{"compound": "Sc3GaO6", "space_group": "R3, rhombohedral", "system": "+2.4% [1-100] uniaxial strain", "method": "LDA", "computed band gap [eV]": 4.2}
{"compound": "SnSSe", "space_group": "Cm, monoclinic", "system": "(001) in-plane biaxial strain of +2%, no out-of-plane cell relaxation", "method": "r2SCAN+rVV10", "computed band gap [eV]": 1.1, "observed": "SnSSe (alloy, P-3m1): band gap = 1.59 eV (nanostructure, diffuse reflectance)"}
{"compound": "wurtzite CuCl", "space_group": "P63mc, hexagonal", "system": "+1.5% equibiaxial strain in (0001)", "method": "GGA-PBEsol", "computed band gap [eV]": 0.6, "observed": "unstrained CuCl (zincblende, F-43m): band gap = 3.4 eV"}
{"compound": "rock salt CaO", "space_group": "Fm-3m, cubic", "system": "(001) in-plane biaxial strain of +3%, no out-of-plane cell relaxation", "method": "HSE06", "computed band gap [eV]": 5.2, "observed": "unstrained CaO (Fm-3m): band gap = 7.0 eV"}
{"compound": "B3 AlP", "system": "with the lattice vectors of GaP", "method": "GGA-PBE", "computed band gap [eV]": 1.7, "observed": "unstrained AlP (zincblende, F-43m): band gap = 2.42 eV (300 K, indirect)"}
{"compound": "InAl5P6", "space_group": "Cm", "system": "-3% uniaxial strain along [010], other dimensions held", "method": "HSE06@PBE", "computed band gap [eV]": 2.2}
{"compound": "3C-SiC", "system": "+3% equibiaxial strain in (111)", "method": "HSE06", "computed band gap [eV]": 2.1, "observed": "unstrained SiC (3C, F-43m): band gap = 2.36 eV (300 K)"}
{"compound": "Mg2TiSnO6", "space_group": "R3, rhombohedral", "method": "HSE06", "computed band gap [eV]": 4.8}
{"compound": "CsHgSbSe3", "space_group": "Cmc21, orthorhombic", "system": "-1% equibiaxial strain in (100)", "method": "WC", "computed band gap [eV]": 0.9, "observed": "unstrained CsHgSbSe3 (Cmcm): band gap = 1.6 eV (powder, diffuse reflectance)"}
{"compound": "Sc3GaN4", "space_group": "P-6m2, hexagonal", "method": "GGA-PBE", "computed band gap [eV]": 1.3}
{"compound": "SbAlO3", "space_group": "P4mm, tetragonal", "method": "rev-vdW-DF2", "computed band gap [eV]": 1.1}
{"compound": "W2Mo2SSe7", "space_group": "Pm", "system": "+4.5% biaxial strain in the (001) plane, other dimensions held", "method": "HSE06@PBE", "computed band gap [eV]": 0.9}